Calculated properties

Formula; Symmetry; Case; Functional; Remark; Atomic volume [Å³ per atom]; experiment
WRu8; I4/mmm; -; MACE-MPA-0 (machine-learned potential); -; 14.3; -
Sr4Zn8SnGeSi6; I-42m; -; SevenNet-l3i5 (machine-learned potential); -; 20.2; -
Br; C2/m; at 2 GPa; vdW-DF3-opt1; -; 27.6; Br (Cmce) at ambient pressure: volume = 32.57 Å³/atom (123 K, diffraction)
V9Cr4; R-3m; -; PBEsol; -; 12.7; -
Zr8V; I4/mmm; -; PBEsol; "not the ground state; doubtful"; 21.0; -
Zr6RuIn2; P-62m; -; OFR2; -; 21.5; -
Ni5Ag3In4; P3m1; -; PBEsol; -; 15.1; -
WIr7; Fm-3m; -; PET-OMat-S (machine-learned potential); -; 14.6; -
Mn3Si; Pm-3n; -; MACE-MPA-0 (machine-learned potential); -; 11.1; Mn3Si (Fm-3m): volume = 11.71 Å³/atom (diffraction)
Ge7S5Se2; C2/m; -; PBEsol; -; 19.7; -
Cs4PtO4; C2/m; -1.5% biaxial strain in the (001) plane; PBEsol; -; 23.1; -
CsCl-type CoSi; -; +0.5% uniaxial strain along [111]; OFR2; -; 10.4; -
Li2AlH5; P4/mmm; -; mBEEF; -; 10.2; -
NiVO4; P2/c; -0.75% uniaxial strain along [010]; SevenNet-0 (machine-learned potential); -; 10.3; -
BaTiO3; I4/m; -; r2SCAN; -; 15.3; BaTiO3 (R3m): volume = 12.83 Å³/atom (diffraction)
Hf3Sn; P63/mmc; -; HSE06; -; 21.6; -